First-principles data

HSE12s run on AuZn5Ga4 in No. 166 finished: density of states within about 0.2 eV of the Fermi energy = 0.249 states/eV per atom
DFT (r2SCAN) run on ZnSnAs2 in No. 25 (remark: doubtful: the gap is so narrow that the bands may be crossed or inverted) finished: computed bandgap energy = 0.11 eV; vs lab value: ZnSnAs2 (I-42d): band gap 0.7 eV (polycrystal, thermal gap from Arrhenius slope of high-temperature conductivity)
hybrid DFT (HSE06) run on Nb2AlC MAX phase in P63/mmc finished: E_f = -0.68 eV per atom
r²SCAN+rVV10 run on SnPS3 in R-3 finished: computed bandgap energy = 1.68 eV
HSE06+D3 run on C10H12O8 in No. 2 finished: average volume per atom = 9.6 A^3/atom; vs lab value: volume 9.75 Å³/atom (110 K, diffraction)
hybrid DFT (HSE06) run on Mo3Pt2Cu3 in No. 155 finished: computed bandgap energy = 0.00 eV
DFT (PBEsol) run on RTP (RbTiPO5) finished: average volume per atom = 13.9 A^3/atom; vs lab value: volume 14.00 Å³/atom (diffraction)
PET-OMat-S (machine-learned potential) run on YGe2 in No. 141, -1% (001) biaxial strain finished: average volume per atom = 21.7 A^3/atom
B3LYP run on InGe3O6H3 in No. 160 finished: computed bandgap energy = 3.76 eV
DFT (r2SCAN) run on SrSiOSe2 in No. 19 finished: bulk modulus = 27 GPa
DFT (PBEsol) run on ordered Mg0.5Zn0.5Sc2Ag in No. 166 finished: E_f = -0.24 eV per atom
r²SCAN+D4 run on C16H28CuN2O2 in No. 15, -2.25% (100) biaxial strain finished: average volume per atom = 8.5 A^3/atom; vs lab value: unstrained C16H28CuN2O2 (C2/c): volume 9.14 Å³/atom (173 K, diffraction)
DFT (r2SCAN) run on ScAuHg in P4/mmm, on the lattice of ScAuAg finished: density of states within about 0.2 eV of the Fermi energy = 0.423 states/eV per atom, Voigt–Reuss–Hill shear modulus = 39.69 GPa, Young's modulus E in the Hill approximation = 109.1 GPa, elastic modulus C11 = 164.5 GPa, elastic modulus C12 = 142.5 GPa, elastic modulus C13 = 120.2 GPa
optB88-vdW run on MnRu4Ge3 in No. 139 finished: magnetization M = 0.00 μB/atom
HISS run on MnFe5CoGe in No. 10, +3% (100) biaxial strain (remark: doubtful: the cells may be in different spin or electronic states, so their differences needn't come from the stated change) finished: density of states within about 0.4 eV of the Fermi energy = 0.274 states/eV per atom, spin polarisation near the Fermi level = -28.66 %, largest atomic spin magnetic moment = 3.954 μB
DFT-LDA run on GaAlTe3 in No. 36 finished: computed bandgap energy = 0.71 eV
PET-OMat-S (machine-learned potential) run on Co6Ni2AgAl6 in No. 69 finished: bulk modulus = 152 GPa
GW (G0W0@PBE) run on ordered Cs0.5Rb0.5H in No. 123, -1.2% (110) biaxial strain finished: computed smallest valence-to-conduction band gap at the same k-point = 4.818 eV
DFT (PBEsol) run on Mg2Be3S4Se in Imm2 finished: E_f = -1.09 eV per atom
PET-OMat-S (machine-learned potential) run on La3LuCo4Sn2 in No. 38 finished: average volume per atom = 21.6 A^3/atom
DFT (r2SCAN) run on CaWO3 in No. 14 finished: computed bandgap energy = 0.00 eV
TASK run on BSb in No. 136, shear strain of +1.2% between the [110] and [001] directions finished: electron effective mass m* = 0.35 m_e
optB88-vdW run on Ti6RhPd in No. 200 finished: E_f = -0.40 eV per atom
EAM (force field) run on W2NiPt in Pmm2, at 2 GPa finished: average volume per atom = 15.2 A^3/atom
DFT (r2SCAN) run on Pb3C in No. 67 finished: E_f = 0.86 eV per atom
DFT (r2SCAN) run on Sr2IrCd2 in C2/m finished: mean distance between the Cd site and its first-shell neighbors = 2.802 Å
DFT-LDA run on C14H16Ag2N6O8 in No. 2 finished: average volume per atom = 9.3 A^3/atom; vs lab value: volume 9.93 Å³/atom (173 K, diffraction)
DFT (r2SCAN) run on Mg2In2Se3Te2 in No. 164, lattice parameters set to Mg2In2S3Te2 values finished: harmonic average of the effective mass of holes over crystal directions = 0.300 m_e
hybrid DFT (HSE06) run on Cs3SO4Br in No. 215 finished: computed bandgap energy = 4.92 eV
PET-OMat-S (machine-learned potential) run on Cs2CdSi in Cmcm finished: E_f = -0.01 eV per atom
r²SCAN+rVV10 run on KLiCrO4 in No. 82, -1% (001) biaxial strain finished: computed bandgap energy = 3.34 eV
DD-r²SCANH run on MgB2GeO6 in No. 148, shear strain of +4.5% between the [1-100] and [0001] directions finished: computed bandgap energy = 8.40 eV